DFT results

Formula, Symmetry, Case, Method, Remark, WF [eV], lab value
rock-salt hafnium(III) nitride, Fm-3m, "(001)-oriented surface, 9.0 Å thick film", BLYP, -, 1.51, HfN (Fm-3m): work function = 3.7 eV
monoclinic MoSeTe, Pm, "sheet, 2 ML", PBE+D3(BJ), doubtful, 4.70, -
orthorhombic NiPtGeSi, Pmn21, "(100)-oriented surface, 5.3 Å thick film", PW91, -, 4.61, -
RuGe, Pm-3m, "(110) surface, 8.5 Å film", LDA, doubtful, 5.08, -
rhombohedral Cu3Ni, R-3m, "(11-20)-oriented surface, 4.9 Å thick film", LDA, -, 4.80, -
orthorhombic ruthenium diselenide, Pnnm, "(100)-oriented surface, 12.3 Å thick film", HSE06, -, 5.12, -
Cr2VSeSTe4, -, "neutral tellurium-on-chromium antisite (6-fold site) in a sheet, supercell of 27 atoms", PBE, not the ground state; doubtful, 4.82, -
orthorhombic BiGaZr2, Amm2, "(010)-oriented surface, 3.9 Å thick film", PBEsol, -, 4.04, -
L10 GaMn, -, "(110)-oriented surface, 15.3 Å thick film", PBEsol, -, 4.46, -
elemental potassium, -, "(001) film, about 8 Å thick, with lead in place of the outermost potassium", PBE, -, 4.25, -
tetragonal molybdenum(IV) oxide, -, "(001)-oriented surface, 6.4 Å thick film", PBEsol, -, 4.72, "MoO2 (monoclinic distorted rutile, P21/c): work function = 5.15 eV (VLEED)"
trigonal Ga2CO, P3m1, "(11-20)-oriented surface, 5.0 Å thick film", BLYP, -, 4.62, -